First-principles data

HISS run on CdI2-type GeI2 (P-3m1), on the r2SCAN+rVV10 structure finished: calculated E_gap = 2.86 eV; vs experiment: band gap = 2.59 eV (optical measurement)
BLYP run on perovskite PrScO3 (remark: 4f levels left out) finished: calculated E_gap = 4.25 eV; vs experiment: band gap = 4.74 eV
revPBE+D3 run on α-MnMoO4 (remark: D3 may have made this false) finished: calculated E_gap = 1.25 eV
PBE+D3 run on Li2In2GeS6 (Cc) finished: calculated E_gap = 1.93 eV; vs experiment: band gap = 3.45 eV
DD-r²SCANH run on CaAlSiN3 (Cc), on the r2SCAN structure finished: calculated E_gap = 5.59 eV; vs experiment: CaAlSiN3 (orthorhombic, Cmc21): band gap = 4.91 eV
r²SCANh run on cerussite (PbCO3) finished: calculated E_gap = 4.56 eV; vs experiment: band gap = 4.4 eV
r2SCAN run on monoclinic OsGe2 (C2/m) finished: calculated E_gap = 0.00 eV
HISS run on trigonal Te, on the r2SCAN+rVV10 structure finished: calculated E_gap = 0.83 eV; vs experiment: band gap = 0.32 eV (300 K, direct)